First-principles data

We ran DFT-LDA on BSb [F$\bar{4}$3m, No. 216] and found that its atomic volume is 17 Å³/atom.
When Sc$_2$AlGa$_3$As$_6$ [P31m, No. 157] is calculated with r²SCAN, the atomic volume is 25 Å³/atom.
When ZrNiSi$_2$ [Pmn2$_1$, No. 31] is calculated with GGA-PBE, the atomic volume is 14 Å³/atom.
When rock salt TiN is calculated with MACE-MPA-0 (machine-learned potential), the atomic volume is 10 Å³/atom. Experiment gives it a volume of 9.49 Å³/atom (diffraction).
When In$_2$GaAl$_2$Sb$_5$ [Cm, No. 8] is calculated with PET-OMat-S (machine-learned potential), the atomic volume is 33 Å³/atom.
When low cristobalite (SiO$_2$) is calculated with GGA-PBE, the atomic volume is 15 Å³/atom. Measurements on SiO2 (P41212) find a volume of 14.40 Å³/atom (338 K, diffraction).
When ordered In$_{0.5}$Ga$_{0.5}$N [P3m1, No. 156] is calculated with PET-OMAD-S (machine-learned potential), the atomic volume is 13 Å³/atom.
We ran DFT-LDA on 3C-SiC and found that its atomic volume is 10 Å³/atom. When it is measured, the volume is 10.35 Å³/atom (diffraction).
When In$_2$NAs [R3m, No. 160] is calculated with PW91, the atomic volume is 23 Å³/atom.
We ran rev-vdW-DF2 on SnPt$_2$S$_2$Se$_4$ [C2, No. 5] and found that its atomic volume is 23 Å³/atom.
When ordered Mg$_{0.8}$Cd$_{0.2}$Se [R3m, No. 160] is calculated with PET-MAD-S 1.6 (machine-learned potential), the atomic volume is 27 Å³/atom.
We ran GGA-PBEsol on Mo$_3$TlTe$_3$ [P6$_3$/m, No. 176] and found that its atomic volume is 25 Å³/atom. Experimentally, it has a volume of 25.20 Å³/atom (diffraction).